Simulation summary

With r²SCAN+rVV10, we obtain for cadmium telluride (CdTe2) (space group Pa-3, no. 205) a formation energy per atom of -0.31 eV per atom.

With r²SCAN, we obtain for ZnGa2ZrN4 (space group I-42m) a K0 of 172 GPa.

Calculations on lutetium nickel oxide (LuNi2O4) (space group Fd-3m, no. 227) with r²SCAN yield an atomic volume of 11.2 Å^3/atom.

With Boltzmann equation in r²SCAN, we obtain for BiTa3S6 (space group P6322) (temperature: 300) a mean relative phonon linewidth at 300 K (r2SCAN) of 0.6 % and a relative coherence contribution to the lattice thermal conductivity at 300 K (BTE, r2SCAN) of 1.99 %.

With r²SCAN, we obtain for the (111) facet of indium tin oxide (In3SnO6) (space group Ia-3, no. 206) an E_surf of 0.49 J m⁻².

Calculations on CuHg2AlTe4 (space group I-42m) (temperature: 300) with Boltzmann equation in PET-MAD, on a structure that the potential relaxed and DFT didn't yield a ratio of coherences' conductivity κC to total lattice thermal conductivity at 300 K (Boltzmann equation, machine-learned force field) of 4.40 %, a relative weight of the four-phonon channel in the scattering of phonons that carry heat, from MLIP-based Boltzmann transport at 300 K of 23.9 %, a phonon MFP at 50% of cumulative κL at 300 K from the Boltzmann transport equation with an MLIP of 43.4 nm, a BTE-calculated a-axis lattice thermal conductivity κL at T = 300 K using a machine learning potential (MLP) of 1.91 W/m·K, a phononic thermal conductivity κph parallel to the crystallographic b axis at 300 K from the BTE with a machine learning potential (MLP) of 1.91 W/m·K and a lattice thermal conductivity along [001] at 300 K obtained by solving the BTE with MLIP force constants of 1.25 W/m·K.

Calculations on KSnSb (space group P63mc) with HSE yield a computed lowest direct bandgap of 0.72 eV and a computed band gap with SOC of 0.56 eV. Measurements on KSnSb (P63mc) find an optical gap of 0.54 eV (from a Tauc plot for an indirect gap, at an unstated temperature, by diffuse reflectance).

Calculations on intermetallic AgGaAl (space group P3m1, no. 156) (spin-orbit: if heavy) with linear response in r²SCAN yield a dimensionless e-ph coupling constant of 0.50.

Calculations on lanthanum aluminum oxide (La2AlO4) (space group I4/mmm, no. 139) with r²SCAN yield a magnetic moment of 0.00 μB per atom.

Calculations on Zn4Sn3O10 (space group Pmn21) with DD-RSH-CAM with spin-orbit coupling yield a computed E_gap of 3.71 eV.

With HSE, we obtain for NiPtS2Cl2 (space group R-3m, no. 166) a computed E_gap of 2.55 eV.

Calculations on titanium tin nitride (Ti3SnN) (space group Cmcm, no. 63) with r²SCAN yield a magnetic moment of 0.00 μB per atom.

Calculations on titanium germanide (Ti2Ge) (space group I4/mmm, no. 139) with anisotropic Eliashberg theory in r²SCAN yield a r2SCAN superconducting critical temperature from the anisotropic Eliashberg equations of 7.7 K.

With HSE, we obtain for Bi2Te3 (space group Fddd) a computed lowest direct bandgap of 0.59 eV, a density of 7.05 g/cm^3 and a signed distance to the hull of all other phases (positive above) of 22 meV/atom. Measurements on Bi2Te3 (R-3m) find a smallest direct gap of 0.18 eV. Measurements on Bi2Te3 (tellurobismuthite, Bi2Te2S type, R-3m) find a density of 7.862 g/cm³ (298 K, X-ray diffraction).

Calculations on terbium yttrium nitride (Tb4YN3) (space group R-3m, no. 166) with r²SCAN (remark: 4f moments left out) yield a magnetic moment of 0.00 μB per atom.

Calculations on BiSbAsTe3SI (space group Pm, no. 6) with rev-vdW-DF2 yield an atomic volume of 31.6 Å^3/atom.